Crystal & Space group & System & Method & Remark & Theoretical band gap [eV] & observed \\
\hline
CdZn3O4 & P-4m2 & - & HSE06@PBE & - & 1.78 & CdZn3O4 (alloy, P63mc): band gap 2.46 eV (film, near-band-edge luminescence) \\
Al2B3N5 & R3m & +3% uniaxial strain along [0001], other dimensions held & PBEsol & - & 2.32 & - \\
zinc-blende GaAs & F-43m & +1.5% uniaxial strain along [110] & HSE06 & - & 0.89 & unstrained GaAs (sphalerite, F-43m): band gap 1.43 eV (at Γ) \\
4H-carborundum & - & - & GW (G0W0 from PBE) & - & 3.07 & band gap 3.3 eV (4H, approximate) \\
Co2Si (dicobalt silicide) & Pnma & - & PBEsol & - & 0.00 & band gap 0 eV (metallic, no gap) \\
W3MoSe7Te & Cm & - & PBE0 & doubtful: the k-points may have missed a band edge, or a crossing of bands & 2.02 & - \\
Cs3TlCl6 & Fm-3m & - & HSE06@PBE & - & 3.81 & - \\
CuAu-ordered GaAlN2 & - & - & r2SCAN & - & 3.37 & - \\
ScAlO3 (scandium orthoaluminate) & R32 & - & r2SCAN & - & 5.03 & - \\
AlB3N3P & Imm2 & at 6 GPa & optB88-vdW & - & 1.03 & - \\
Na2SnTeO6 & R-3 & - & HSE06@PBE & - & 2.54 & - \\
TiOCl (titanium(III) oxide chloride) & Pmmn & +3% biaxial strain in the (001) plane & r2SCAN & - & 0.00 & unstrained TiOCl (Pmmn): optical gap 2.0 eV (at an unstated temperature, by optical spectroscopy) \\
Zr3SeS5 & - & 2D sheet & PBEsol & - & 0.89 & - \\
KScTi2O6 & Amm2 & - & optB86b-vdW & - & 2.47 & - \\
rock-salt yttrium(III) nitride & - & - & r2SCAN & - & 0.60 & band gap 1.5 eV \\
β-sodium tetrahydridoborate & P4_2/nmc & started as P-421c & HSE06@PBE & - & 7.42 & - \\